When a neutral Cu-site vacancy in cesium sodium copper oxide (CsNa<sub>2</sub>CuO<sub>2</sub>) (space group I4/mmm) (30-atom cell) is calculated with hybrid DFT (HSE06), the theoretical widest band gap in the vicinity of the Fermi level is 2.922 eV, the theoretical energy gap between occupied and unoccupied states is 0.126 eV, the net spin magnetization integrated over the cell is 1 μB and the largest on-site spin moment is 0.451 μB. We ran hybrid DFT (HSE06) on N at the O position (next to 1 H and 1 S) in cobaltkieserite (H<sub>2</sub>CoSO<sub>5</sub>) (10% N) (remark: doubtful: the run may have ended in a false, metastable or unconverged electronic or spin state) and found that its theoretical widest band gap in the vicinity of the Fermi level is 1.961 eV, its theoretical energy gap between occupied and unoccupied states is 0.972 eV, its net spin magnetization integrated over the cell is 5 μB and its largest on-site spin moment is 2.694 μB. We ran DD-RSH-CAM on a neutral Mg antisite on the Ga site in magnesium gallium aluminum oxide (MgGaAlO<sub>4</sub>) (space group Cm) (28-atom cell) and found that its theoretical widest band gap in the vicinity of the Fermi level is 4.369 eV, its theoretical energy gap between occupied and unoccupied states is 2.732 eV, its net spin magnetization integrated over the cell is 1 μB and its largest on-site spin moment is 0.753 μB. When barium mercury tin sulfide (BaHgSnS<sub>4</sub>) (space group Ama2) is calculated with PBE0, the theoretical widest band gap in the vicinity of the Fermi level is 3.688 eV and the theoretical energy gap between occupied and unoccupied states is 3.688 eV. Experimentally, BaHgSnS4 (Ama2) has a band gap of 2.77 eV (powder). We ran HSE12 on murdochite-type Mg<sub>6</sub>MnO<sub>8</sub> and found that its theoretical widest band gap in the vicinity of the Fermi level is 4.639 eV, its theoretical energy gap between occupied and unoccupied states is 4.639 eV and its largest on-site spin moment is 2.841 μB. We ran DD-PBE0 on CdAt<sub>2</sub> (space group C2/m) and found that its theoretical widest band gap in the vicinity of the Fermi level is 2.118 eV and its theoretical energy gap between occupied and unoccupied states is 2.118 eV. We ran PBE0 on As at the Sb position (next to 3 Al and 1 Ga) in ordered Ga<sub>0.625</sub>Al<sub>0.375</sub>Sb (space group Cmm2) (1 in 16) and found that its theoretical widest band gap in the vicinity of the Fermi level is 1.635 eV and its theoretical energy gap between occupied and unoccupied states is 1.635 eV. We ran RS-DDH on Pd at the Cu position in wurtzite-stannite MgCu<sub>2</sub>SiSe<sub>4</sub> (1 in 8) (remark: doubtful) and found that its theoretical widest band gap in the vicinity of the Fermi level is 1.056 eV. When Te substituting for I in RaBiO2I (space group Cmcm) (1 in 8) is calculated with DFT (r2SCAN), the theoretical widest band gap in the vicinity of the Fermi level is 2.236 eV and the theoretical energy gap between occupied and unoccupied states is 0.633 eV. When Si at the P position in Sr<sub>2</sub>PAt (space group R-3m) (1 in 7) is calculated with hybrid DFT (HSE06) (remark: doubtful), the theoretical widest band gap in the vicinity of the Fermi level is 0.982 eV. We ran DFT (r2SCAN) on a neutral Si antisite on the Ge site in ordered Sn<sub>0.5</sub>Ge<sub>0.25</sub>Si<sub>0.25</sub> (space group I-42d) (32-atom cell) and found that its theoretical widest band gap in the vicinity of the Fermi level is 0.362 eV and its theoretical energy gap between occupied and unoccupied states is 0.362 eV. We ran DFT (r2SCAN) on Cd3ZnSe2Te2 (space group Pmm2) and found that its theoretical widest band gap in the vicinity of the Fermi level is 0.952 eV and its theoretical energy gap between occupied and unoccupied states is 0.952 eV. We ran DFT-PBEsol on a neutral Se-site vacancy in CdZn<sub>5</sub>S<sub>3</sub>Se<sub>3</sub> (space group R3) (24-atom cell) and found that its theoretical widest band gap in the vicinity of the Fermi level is 1.491 eV and its theoretical energy gap between occupied and unoccupied states is 1.491 eV. We ran evGW0@r²SCAN on Cu at the Mo position in zirconium molybdenum oxide (ZrMo<sub>2</sub>O<sub>8</sub>) (space group P-3m1) (16.7% Cu) and found that its theoretical widest band gap in the vicinity of the Fermi level is 2.121 eV and its theoretical energy gap between occupied and unoccupied states is 1.344 eV. We ran DFT-PBEsol on a neutral Mn-site vacancy (9-fold site) in Ca<sub>2</sub>Mn<sub>2</sub>O<sub>2</sub>SSe (space group P1) (32-atom cell) (remark: doubtful: it relaxed to a cell whose proportions differ from the given one's by over 8%) and found that its theoretical widest band gap in the vicinity of the Fermi level is 0.458 eV and its theoretical energy gap between occupied and unoccupied states is 0.000 eV. We ran hybrid DFT (HSE06) on a neutral Te-site vacancy (site 6 of 6) in magnesium beryllium cadmium telluride (Mg<sub>2</sub>BeCd<sub>3</sub>Te<sub>6</sub>) (space group P3m1) (48-atom cell) and found that its theoretical widest band gap in the vicinity of the Fermi level is 1.164 eV and its theoretical energy gap between occupied and unoccupied states is 1.164 eV.